Calculated properties

HSE06 with spin-orbit coupling gives WSeBr4 in Cc a share of the conduction edge's spins on one axis in HSE06 of 100 %, a spin splitting at the conduction edge in HSE06 of 92 meV, a band gap with spin-orbit coupling in HSE06 of 1.76 eV, a share of the valence edge's spins on one axis in HSE06 of 88 %, a spin splitting at the valence edge in HSE06 of 43 meV and a linear coefficient of the conduction edge's spin splitting in HSE06 of 0.42 eV Å.
Measurements on CdI2 (P63mc) find a band gap of 3.47 eV (an indirect gap, at an unstated temperature, from the absorption edge). HSE06 with spin-orbit coupling gives 4H-CdI2 in P63mc a share of the conduction edge's spins on one axis in HSE06 of 95 %, a spin splitting at the conduction edge in HSE06 of 3 meV, a band gap with spin-orbit coupling in HSE06 of 2.77 eV, a spin splitting at the valence edge in HSE06 of 0.000 meV, a Rashba coefficient of the conduction edge in HSE06 of 0.13 eV Å and a Rashba coefficient of the valence edge in HSE06 of 0.00 eV Å.
Experimentally, CsGeI3 (phase not stated) has a band gap of 1.6 eV (298 K, direct, p-type, approximate). HSE06 with spin-orbit coupling gives CsGeI3 in Amm2 a share of the conduction edge's spins on one axis in HSE06 of 99 %, a spin splitting at the conduction edge in HSE06 of 97 meV, a band gap with spin-orbit coupling in HSE06 of 0.92 eV, a spin splitting at the valence edge in HSE06 of 0.000 meV, a Rashba coefficient of the conduction edge in HSE06 of 2.15 eV Å and a Rashba coefficient of the valence edge in HSE06 of 0.02 eV Å.
HSE06 with spin-orbit coupling predicts that Cd2IBr3 in Pm has a share of the conduction edge's spins on one axis in HSE06 of 53 %, a spin splitting at the conduction edge in HSE06 of 1 meV, a band gap with spin-orbit coupling in HSE06 of 3.22 eV, a share of the valence edge's spins on one axis in HSE06 of 91 %, a spin splitting at the valence edge in HSE06 of 28 meV and a Rashba coefficient of the conduction edge in HSE06 of 0.11 eV Å.
HSE06 with spin-orbit coupling gives Bi2InAlSe6 in R3m a share of the conduction edge's spins on one axis in HSE06 of 50 %, a spin splitting at the conduction edge in HSE06 of 174 meV, a band gap with spin-orbit coupling in HSE06 of 0.52 eV, a share of the valence edge's spins on one axis in HSE06 of 50 %, a spin splitting at the valence edge in HSE06 of 152 meV and a Rashba coefficient of the conduction edge in HSE06 of 1.95 eV Å.
HSE06 with spin-orbit coupling predicts that Ag2Ga2TeSe3 in C2 has a share of the conduction edge's spins on one axis in HSE06 of 68 %, a spin splitting at the conduction edge in HSE06 of 0.000 meV, a band gap with spin-orbit coupling in HSE06 of 1.38 eV, a share of the valence edge's spins on one axis in HSE06 of 80 %, an overall share of the conduction edge's spins on one axis in HSE06 of 68 % and an excess of the least direct gap over the band gap with spin-orbit coupling in HSE06 of 0.01 eV.
In the lab, Hg2GeTe4 (I-4) shows a band gap of 0.4 eV (polycrystal, Goldsmid-Sharp estimate from the measured Seebeck maximum). HSE06 with spin-orbit coupling predicts that Hg2GeTe4 in I-4 has a share of the conduction edge's spins on one axis in HSE06 of 50 %, a spin splitting at the conduction edge in HSE06 of 0.000 meV, a band gap with spin-orbit coupling in HSE06 of 0.54 eV, a spin splitting at the valence edge in HSE06 of 5 meV, a split-off energy of the valence edge in HSE06 of 0.891 eV and a Rashba coefficient of the conduction edge in HSE06 of 0.21 eV Å.
HSE06 with spin-orbit coupling gives K2TlPO4 in Imm2 a share of the conduction edge's spins on one axis in HSE06 of 75 %, a spin splitting at the conduction edge in HSE06 of 5 meV, a band gap with spin-orbit coupling in HSE06 of 4.79 eV, a share of the valence edge's spins on one axis in HSE06 of 86 %, a spin splitting at the valence edge in HSE06 of 3 meV and a Rashba coefficient of the conduction edge in HSE06 of 0.11 eV Å.
HSE06 with spin-orbit coupling predicts that AgHg2Te2I in Imm2 has a share of the conduction edge's spins on one axis in HSE06 of 50 %, a spin splitting at the conduction edge in HSE06 of 78 meV, a band gap with spin-orbit coupling in HSE06 of 0.54 eV, a share of the valence edge's spins on one axis in HSE06 of 55 %, a spin splitting at the valence edge in HSE06 of 136 meV and a linear coefficient of the conduction edge's spin splitting in HSE06 of 1.68 eV Å.
HSE06 with spin-orbit coupling predicts that Ag2PbSeI2 in R3m has a share of the conduction edge's spins on one axis in HSE06 of 50 %, a spin splitting at the conduction edge in HSE06 of 272 meV, a band gap with spin-orbit coupling in HSE06 of 0.76 eV, a spin splitting at the valence edge in HSE06 of 91 meV, a Rashba coefficient of the conduction edge in HSE06 of 2.28 eV Å and a Rashba coefficient of the valence edge in HSE06 of 0.00 eV Å.